compound & symmetry & case & measured & functional & remark & result \\
\hline
Ge2SiC & P3m1, trigonal & - & - & PBE+D3(BJ) & - & density of states within about 0.4 eV of the Fermi energy 0.153 states/eV per atom \\
cubic Laves phase HfW2 & - & Na at the Hf position (Na_Hf), 1 out of 8 & - & PET-OMat-S (machine-learned potential) & - & substitution energy 4.42 eV \\
Ti2NbRu4Al & R-3m, rhombohedral & Pb at the Al position (Pb_Al), 1 out of 4 & - & AM05 & - & density of states within about 0.4 eV of the Fermi energy 0.269 states/eV per atom \\
InGa4P5 (010) & Cm, monoclinic & 5.8-Å-thick slab & - & HSE06@PBE & - & ionization potential 5.79 eV \\
Si2GeP4 & P2_1/m, monoclinic & - & - & PBE & - & formation energy from the elements 0.13 eV atom⁻¹ \\
lanthanum yttriate (010) & P2_1/m, monoclinic & 5.6-Å-thick slab & - & PBE0@PBE & - & CBM depth below vacuum 0.79 eV \\
Ga2Al2N3P & P3m1, trigonal & - & - & PBE+D3(BJ) & - & density of states within about 0.4 eV of the Fermi energy 0.068 states/eV per atom \\
MgAl3Si8 & R-3m, rhombohedral & - & - & PBEsol & - & c33 127.0 GPa; c44 39.87 GPa; highest Γ-point phonon frequency of the simulation cell 420.2 1/cm; enthalpy of mixing ΔH_mix from the R-3m end members MgSi2 and AlSi2 12.10 meV atom⁻¹; Hill-averaged Poisson ratio 0.246; longitudinal sound velocity vl (polycrystalline) 7.348 km/s \\
delta′-NbN & P63/mmc & (10-10) surface, 10.2 Å film & NbN (phase not stated): work function = 3.92 eV & PBE & - & WF 3.10 eV \\
MgV2O6 & Amm2 & P substituting for O (1-fold site), 1 in 24 & - & r2SCAN+rVV10 & - & total magnetization of the cell 1 μB; max. atomic spin moment ms 0.339 μB \\
Ti2GeO6 & C2, monoclinic & - & - & PBE & doubtful & electron effective mass m* 1.69 m0 \\
CsTlClI (110) & P4mm, tetragonal & 13.7-Å-thick slab & - & HSE06@PBE & - & computed minimum direct band gap 3.689 eV \\
InScGaN3 & Cm & - & - & LDA & doubtful: it includes the strain energy of another functional's geometry & formation energy from the elements -0.95 eV atom⁻¹ \\
Ba2PCl (11-20) & R-3m, rhombohedral & 4.6-Å-thick slab & - & r2SCAN & - & computed Eg 1.66 eV \\
PbNbO3 & Pm-3m, cubic & - & - & MACE-MPA-0 (machine-learned potential) & - & compression modulus 176 GPa \\
Ti4TaNbMoAl9 & Pmmm, orthorhombic & - & - & LDA & - & average distance from Mo to its 12 nearest neighbors 2.771 angstrom \\
V2MnFe & P4/mmm & (110) surface, 8.0 Å film & - & PBEsol & doubtful & max. atomic spin moment ms 0.454 μB \\
Pb2CGe & R3m & (11-20) surface, 4.9 Å film & - & r2SCAN+SOC & - & WF 4.18 eV \\
Re3Co & - & (10-10)-cut slab, with a thickness of about 9 Å & - & PBE & - & computed Eg 0.00 eV \\
W & Im-3m & (110) surface, 6.7 Å film & W (Im-3m): mean surface energy = 2.9 J/m² (crystal-vapor) & PW91 & doubtful: it includes the strain energy of another functional's geometry & γ_surf 3.36 J/m2 \\
CdMg2ZnTe4 & Pm, monoclinic & - & - & r2SCAN+D3(BJ) & - & static dielectric constant ε0 8.6 \\
β-Ga2O3 & C2/m & (100) surface, 11.9 Å film & bulk Ga2O3 (β, C2/m): optical gap = 4.7 eV (single crystal, (100) face, UV transmission) & PBE & - & computed Eg 2.28 eV \\
TiSeS & - & 2D slab & - & PBE & - & mean nearest-neighbor separation 2.461 angstrom; z_max − z_min of the atomic positions 3.341 angstrom; lattice parameter a 3.416 angstrom; lattice constant b 5.910 angstrom; average distance from S to its 3 nearest neighbors 2.437 angstrom; average distance from Se to its 3 nearest neighbors 2.600 angstrom \\
lithium chloride & Immm, orthorhombic & neutral native Cl interstitial (Cl_i), biaxially strained by +1.6% in the (110) plane, cell of 32 atoms & - & PBEsol & - & total magnetization of the cell 1 μB; max. atomic spin moment ms 0.209 μB \\
rock-salt stannous selenide (110) & Fm-3m, cubic & 4.2-Å-thick slab & SnSe (orthorhombic (GeS-type, Pnma)): ionisation energy = 4.92 eV ((100) face, XPS secondary cut-off) & HSE06 & - & ionization potential 5.17 eV \\
HfZr4CN4 & C2/m & neutral N vacancy (next to 3 Hf and 3 Zr), 30-atom cell, from the pure elements & - & PET-OMAD-S (machine-learned potential) & - & defect formation energy 3.45 eV \\
Pt2S2SeTe & P3m1, trigonal & Sb at the Se position (Sb_Se), 1 out of 4 & - & PET-OMAD-S (machine-learned potential) & doubtful: it includes the strain energy of another functional's geometry & substitution energy -0.07 eV \\
diamond cubic Si & Fd-3m & (001) surface, 5.4 Å film, hydrogen-capped & - & r2SCAN & - & distance between the slab's top and bottom atomic planes, not counting H 4.025 angstrom; d_min (non-H atoms only) 2.340 angstrom \\
In2GaAlSe4S2 & P1, triclinic & - & - & PBE & - & density 5.134 g/cc; mean nearest-neighbor separation 2.512 angstrom; lattice parameter a 6.599 angstrom; lattice constant b 6.623 angstrom; lattice parameter c 7.052 angstrom; average distance from Se to its 4 nearest neighbors 2.694 angstrom \\
NiAs-type ScTe & P63/mmc & V substituting for Sc, under +1% of biaxial strain in the (0001) plane, 1 in 18 & - & PET-OMat-S (machine-learned potential) & - & substitution energy 2.05 eV \\
YAlGaN3 & Cc, monoclinic & - & - & PBEsol & - & directional harmonic mean hole mass ⟨1/mh*⟩⁻¹ 1.258 m0; enthalpy of mixing ΔH_mix from the Cmc21 end members YAl2N3 and YGa2N3 1.397 meV atom⁻¹ \\
orthorhombic palladium diselenide (100) & Pbca, orthorhombic & 9.5-Å-thick slab & - & PBE & - & density of states within about 0.2 eV of the Fermi energy 0.422 states/eV per atom \\